Simulation summary

ordered Hf₀.₂₅Ti₀.₇₅O₂ (Cm, #8), -2.4% biaxial strain parallel to (001)
functional: DFT-PBEsol
lattice parameter a: 12.13 Å
unit-cell edge length b: 3.707 Å
length of lattice vector c: 6.747 Å
mass density: 5.136 g cm⁻³
average nearest-neighbor distance: 1.857 Å
shortest bond length from Ti to its first coordination sphere: 1.741 Å

PbSeSn₂Te₂ (P3m1, #156)
functional: PET-OMat-S (machine-learned potential)
E_f: -0.38 eV/atom

ordered CdS₀.₅Te₀.₅ (R3m, #160), uniaxial [11̄00] strain of +2%
functional: Stillinger-Weber (force field)
atomic volume: 29.4 Å³/atom

Ba₂O₆SnTi (Fm3̄m, #225), -2% biaxial strain parallel to (001)
functional: rigid-ion Morse (force field)
atomic volume: 13.1 Å³/atom

AgCuSn (P3m1, #156), at the lattice parameters of AgCuAl
functional: r²SCAN+rVV10
DOS within ~0.2 eV of EF: 0.222 states/eV per atom

Cr₇Si₆Ti₃ (P6̄2m, #189)
functional: DFT-PBE
magnetic moment: 0.37 μB per atom

AgCuSe₃Sn (Cm, #8), uniaxial [100] strain of +0.75%
functional: DFT-PBEsol
largest Cu–ligand distance in the first coordination shell: 2.424 Å
average Poisson strain: -0.238 %

HfZr3O8 (P-42m)
functional: r²SCAN+D3(BJ)
atomic volume: 11.1 Å³/atom

BrCa₂Cl₅Rb₂ (Cmmm, #65), at the lattice parameters of Cs₂Ca₂Cl₅Br
functional: DFT-PBEsol
remark: doubtful
hole conductivity effective mass (directional harmonic mean): 1.601 m₀

Nb2O5 (Pmmn), -2% uniaxial strain along [001]
functional: DFT-PBEsol
atomic volume: 13.7 Å³/atom
measured: unstrained Nb2O5 (C2/c): volume 11.91 Å³/atom (diffraction)

Hf3Ta2WN6 (P-6)
functional: DFT-PBE
DOS within ~0.4 eV of EF: 0.229 states/eV per atom

Cr₃GeNa₃O₈ (P2/m, #10)
functional: DFT-r2SCAN
largest single-site spin moment (m_max): 2.700 μB